Computed values

compound, symmetry, system, theory, volume per atom [Å³ per atom], expt.
GeSb₃AsTe₄, "Cm, no. 8", -, r²SCAN+D4, 30.1, -
CoCa₄O₅, "P2₁/m, no. 11", -, DFT (r2SCAN), 13.1, -
AgNaSe, "P4₂/mmc, no. 131", -, DFT (r2SCAN), 23.1, -
sodium yttrium oxide, "C2/c, no. 15", -, DFT-PBE, 13.9, volume = 13.62 Å³/atom (diffraction)
BiK₃Cl₆, "P4₂/m, no. 84", -, r²SCAN+rVV10, 28.9, -
TiNb3Ru4, Im-3m, -, DFT-PBE, 15.7, -
NbVTcGa, F-43m, -, DFT (r2SCAN), 15.1, -
Mg(OH)₂·H₂O, "P2₁, no. 4", -, r²SCAN+D3, 7.4, -
AlMgLa, "Imma, no. 74", -, DFT (r2SCAN), 24.8, -
KB₂PO₆, "P2₁, no. 4", -, DFT (r2SCAN), 10.7, -
AuTm₃O, "Pm3̄m, no. 221", -, DFT-PBE, 19.8, -
K₃NiO₆, "P1̄, no. 2", -, DFT (r2SCAN), 17.4, -
Ni₃Ca₂Ge₂Si₂, "Cmcm, no. 63", spin-paired calculation, DFT (r2SCAN), 16.6, -
Cs₂OHI, "P2₁/m, no. 11", -, r²SCAN+rVV10, 33.4, -
antiperovskite Mg₃AsN, "Pm3̄m, no. 221", -, r²SCAN+rVV10, 14.8, -
TaAcO₄, "C2/c, no. 15", -, DFT (r2SCAN), 14.8, -
Ba₂NaNCl₂, "P6₃/mmc, no. 194", -, r²SCAN+rVV10, 25.9, -
Ti₂La₃N₅I₂, "I4/mmm, no. 139", -, r²SCANh, 19.7, -
alpha-zirconium nitride chloride, "Pmmn, no. 59", -, rev-vdW-DF2, 19.8, ZrNCl (R-3m): volume = 17.29 Å³/atom (diffraction)
Mn₄ThY₂Ge₄, "I4/mmm, no. 139", -, DFT (r2SCAN), 19.5, -
Co₃Tc, "P6₃/mmc, no. 194", -, DFT (r2SCAN), 11.3, -
Ni₂ZnO₃, "P3̄m1, no. 164", -, r²SCAN+U, 9.3, -
ThPbF₆, "P31c, no. 159", -, r²SCAN+rVV10, 16.0, -
SrCO3, R32, -, DFT (r2SCAN), 14.5, SrCO3 (Pnma): volume = 12.95 Å³/atom (diffraction)